Calculated properties

crystal; space group; system; method; remark; result; observed
Sc2Pt4AlSi3; No. 115; Sb substituting for Si (Sb_{Si}) (8-fold site), 1 in 12; r2SCAN; -; substitution energy 1.05 eV; -
Rb5Co2O4; P-1; Ir substituting for Co (3-fold site), 1 in 8; r2SCAN; doubtful; substitution energy 1.73 eV; -
Cs2LiFeCl6; No. 225; (110) facet, 7.1 Å film; PET-OMat-S (machine-learned potential); not the ground state; surface energy 0.10 J/m2; -
LaYSc8Ni10; I4/mmm; -; r2SCAN; -; volume 16.5 Å³/atom; -
Ag8Cu; No. 162; neutral Ag vacancy defect (Vac_{Ag}) (next to 9 Ag and 3 Cu), 27-atom cell, Cu-rich; r2SCAN; doubtful; formation energy 0.83 eV; -
Nb4CoRh3; Fmm2; -; PBEsol; -; formation energy -0.30 eV/atom; -
Ti2CoNi3Al10; Amm2; -; MACE-MPA-0 (machine-learned potential); -; "shear modulus (Hill average) 83.30 GPa; Young's modulus (Hill average) 206.5 GPa; highest zone-centre vibration of the computed cell 395.9 cm⁻¹; energy of mixing from TiNi2Al5 and TiCo2Al5 in the I4/mmm structure -1.498 meV/atom; Poisson's ratio (Hill average) 0.239; longitudinal speed of sound in a polycrystal 7.344 km/s"; -
HfTaNbN3; No. 156; neutral interstitial O atom (O_{i}), 48-atom cell; r2SCAN; -; largest shift of a host atom 0.139 Å; -
RhPd3Ge4; No. 6; neutral Rh-on-Ge antisite defect (Rh_{Ge}) (site 1 of 4), 32-atom cell, from the pure elements; r²SCAN+SOC; doubtful: it includes the strain energy of another functional's geometry; formation energy 2.24 eV; -
BaPdSn; No. 198; neutral Pd vacancy defect (Vac_{Pd}), 24-atom cell, from the pure elements; HSE06; doubtful: it includes the strain energy of another functional's geometry; formation energy 1.68 eV; -
ordered PbS0.375Se0.125Te0.5; No. 166; neutral Se-on-Pb antisite defect (Se_{Pb}) (next to 3 S and 3 Te), 32-atom cell; r2SCAN; -; "mean outward shift of the defect site's first shell of neighbours 0.115 Å; largest shift of a host atom 0.289 Å"; -
2H beta-CuCNS; -; -; optB88-vdW; -; "calculated widest gap near the Fermi level 2.120 eV; calculated gap between filled and empty levels 2.120 eV"; band gap 3.6 eV